Computed values

We ran HSE06 on SnBi2Po2Te2 (R-3m) and found that its calculated band gap is 0.42 eV. When BaBrCrS₂ (P4/mmm) is calculated with r²SCAN+rVV10, the calculated band gap is 0.00 eV. When Li₂Rh₂SSe₃ (P3m1) is calculated with r²SCANh, the calculated band gap is 1.49 eV. When O₂RbSb (C2/c) is calculated with G0W0 with spin-orbit coupling, the calculated band gap is 4.16 eV. When HfN₂Sr (P6₃/mmc) is calculated with HSE06, the calculated band gap is 1.43 eV. We ran HSE06 on RbSnI₃ (rubidium tin iodide) (R3c) and found that its calculated band gap is 1.17 eV. We ran r²SCAN+D4 on CuNbBr3Cl3 (R3) and found that its calculated band gap is 0.70 eV. We ran DD-r²SCANH on LiTbCr2O8 (P-4n2) (remark: 4f levels left out) and found that its calculated band gap is 5.27 eV. We ran HSE06 on NaSCN (sodium thiocyanate) (Pmn2₁) and found that its calculated band gap is 5.11 eV. When Cs2PbGeI6 (R-3) is calculated with HSE06, the calculated band gap is 1.49 eV. When Ruddlesden–Popper Cl₂Cs₂I₂Pb is calculated with DD-RSH-CAM with spin-orbit coupling, the calculated band gap is 3.26 eV. Experiment gives Cl2Cs2I2Pb (I4/mmm) a band gap of 3.04 eV (Ruddlesden-Popper, direct). When wurtzite MgTe (P63mc) is calculated with DD-r²SCANH with spin-orbit coupling, the calculated band gap is 3.91 eV. As measured, it has a band gap of 3.49 eV (β, wurtzite, direct). We ran r²SCAN+D4 on HgCN₂ (mercury(II) cyanamide) (P2₁/c) and found that its calculated band gap is 2.27 eV. We ran HSE06 on Pt4Sn3Sb2Se3 (R3) and found that its calculated band gap is 0.43 eV. We ran HSE06 on Li₂O₃Po (C2/m) and found that its calculated band gap is 2.88 eV. We ran HSE06 on stannite CuGaSe₄Zn₂ and found that its calculated band gap is 1.76 eV. We ran r2SCAN on CoPV (Pnma) and found that its calculated band gap is 0.00 eV. We ran HSE06+D3 on HgBr₂ (mercuric bromide) (I4̄2d) and found that its calculated band gap is 2.63 eV. In the lab, HgBr2 (Cmc21) shows a band gap of 3.6 eV. When Br₆CuRb₂Rh (I4) is calculated with r²SCAN+rVV10, the calculated band gap is 0.55 eV. When ordered GaI₀.₅Br₀.₅ (P1̄) is calculated with an optimally tuned hybrid with spin-orbit coupling, the calculated band gap is 1.62 eV. When CaCdO₂ (I4₁/amd) (start: r²SCAN) is calculated with GW (G0W0 from r²SCAN), the calculated band gap is 2.79 eV. In experiments on Cd0.5Ca0.5O (alloy, Fm-3m), the optical gap is 2.83 eV. When Ga₂RuSn (P4₂/mnm) is calculated with r2SCAN, the calculated band gap is 0.00 eV. When Cs₂S₂Se₃ (P2₁2₁2₁) is calculated with G0W0 with spin-orbit coupling, the calculated band gap is 2.45 eV. We ran r2SCAN on CuHfLiS₃ (Cmc2₁) and found that its calculated band gap is 0.96 eV. When CdLi₄N₂ (R3m) is calculated with HSE06, the calculated band gap is 1.75 eV. We ran r²SCAN+rVV10 on Cl₆MgTe (P3̄1m) and found that its calculated band gap is 3.47 eV. We ran HSE06 on CsAu (cesium auride) (Pnma) and found that its calculated band gap is 0.85 eV. Measurements on CsAu (Pm-3m) find a band gap of 2.5 eV. We ran r2SCAN on Ac3AlO6 (Cmc21) and found that its calculated band gap is 4.24 eV. We ran HSE06 on BaMgS2 (Cmc21) and found that its calculated band gap is 3.31 eV. We ran HSE06 on pyrite iron disulfide (Pa3̄) and found that its calculated band gap is 2.18 eV. We ran HSE06 on PdMoO4 (P42/m) and found that its calculated band gap is 2.87 eV. When In₂Sn₁₇ (P1̄) is calculated with r²SCAN+rVV10, the calculated band gap is 0.00 eV.